DFT results

Experimentally, CaF2 (Fm-3m) has a bulk modulus of 86.4 GPa (fluorite, isotropic polycrystalline average).
Task: estimate the vdW-DF2 result for CaF2 (Fm-3m).
Answer: bulk modulus B 81 GPa

Task: estimate the LDA result for 1T-VSe2 (P-3m1) (remark: without LO-TO splitting).
Answer: highest Γ-point phonon frequency 363 cm⁻¹

Experiment gives NaCl (Fm-3m) a band gap of 8.75 eV.
Q: What does HSE give for NaCl (sodium chloride)?
A: The computed energy gap is 6.45 eV.

When Y2Mo4O15 (P21/c) is measured, the optical gap is 3.5 eV (roughly, from a Tauc plot for an indirect gap, at an unstated temperature, by diffuse reflectance, on a powder).
Q: What does G0W0@PBE give for Y2Mo4O15 (P21/c) (on the r2SCAN structure)?
A: The computed energy gap is 5.64 eV.